Calculations on ScYCaO4 (space group Pnma, #62) with HSE06 hybrid DFT yield a calculated smallest direct gap of 5.21 eV, a calculated SOC-corrected band gap of 5.21 eV, a D_calc of 4.48 g/cc and a formation energy with respect to competing phases of 35 meV/atom.

With HSE06 hybrid DFT, we obtain for Ta2MgO6 (space group P42/mnm, #136) a calculated smallest direct gap of 4.48 eV and a calculated SOC-corrected band gap of 4.45 eV. Experiment gives it a band gap of 4.28 eV (absorption edge in optical transmission).

Calculations on CdPb2Br6 (space group P-31m, #162) with HSE06 hybrid DFT yield a calculated smallest direct gap of 3.65 eV.

With HSE06 hybrid DFT, we obtain for TiLi4O4 (space group Cmcm, #63) a calculated smallest direct gap of 6.52 eV.

Calculations on BiNdBa2O6 (space group C2/m, #12) with HSE06 hybrid DFT (remark: 4f levels left out) yield a calculated smallest direct gap of 3.64 eV.

With HSE06+D3, we obtain for InCuGeS4 (space group I-4, #82) a calculated smallest direct gap of 2.50 eV, a calculated SOC-corrected band gap of 2.50 eV, a D_calc of 4.36 g/cc and a formation energy with respect to competing phases of 0 meV/atom. In the lab, InCuGeS4 (tetragonal) shows a density of 4.0777 g/cm³ (calculated from X-ray cell).

Calculations on ZnMgO2 (space group Pmc21, #26) with HSE06 hybrid DFT yield a calculated smallest direct gap of 3.84 eV, a D_calc of 4.26 g/cc and a formation energy with respect to competing phases of 40 meV/atom. In the lab, ZnMgO2 (alloy, P63mc) shows a band gap of 4.5 eV (film).

With HSE06 hybrid DFT, we obtain for Bi4La2O9 (space group C2, #5) a calculated smallest direct gap of 2.56 eV and a calculated SOC-corrected band gap of 2.39 eV.